Calculated properties

Crystal, Space group, System, Method, Volume [A^3/atom], experimental value
zinc-blende ZnSe, F-43m, -, PET-OMat-S (machine-learned potential), 23.6, volume = 22.76 Å³/atom (diffraction)
B2 MgY, Pm-3m, +2.4% uniaxial strain along [110], GGA-PBEsol, 26.8, unstrained MgY (Pm-3m): volume = 27.37 Å³/atom (diffraction)
TlMg2Y3, "P-3m1, #164", -, PET-OMAD-S (machine-learned potential), 26.2, -
PbLiF3, "Pm-3m, #221", -, DFT-LDA, 11.0, -
ordered Ge0.75Si0.25, "P-4m2, #115", [001] axis strained uniaxially by +3%, MS2, 22.4, -
tantalum diarsenide (TaAs2), "I4/mmm, #139", -, PET-OMAD-S (machine-learned potential), 16.4, -
ordered Hf0.25Zr0.75N, "I4/mmm, #139", -, GGA-PBEsol, 11.7, -
hexagonal rhenium diboride, "P63/mmc, #194", -, PET-OMat-S (machine-learned potential), 9.2, volume = 9.08 Å³/atom (diffraction)
double perovskite Ba2MgWO6, Fm-3m, -, PET-OMAD-S+D3(BJ) (machine-learned potential), 12.9, volume = 13.32 Å³/atom (diffraction)
rhombohedral BTO, "R3m, #160", "biaxial ε∥ = +1.5%, (0001) plane", GGA-PBEsol, 13.1, unstrained BaTiO3 (R3m): volume = 12.84 Å³/atom (diffraction)
AlB2-type tantalum diboride, -, -, GGA-PBEsol, 9.0, volume = 8.98 Å³/atom (diffraction)
TiAgGa2, I-4m2, -, PET-OMat-S (machine-learned potential), 16.8, -
B2PSb, "P-4m2, #115", under 2 GPa, GGA-PBEsol, 14.3, -
ordered Hf0.5Zr0.5MoN2, "P4/mmm, #123", -, MACE-MPA-0 (machine-learned potential), 11.2, -
LiNaO, "F-43m, #216", -, PET-OMAD-S (machine-learned potential), 11.5, -
VNbSi, "P3m1, #156", -, GGA-PBEsol, 15.5, -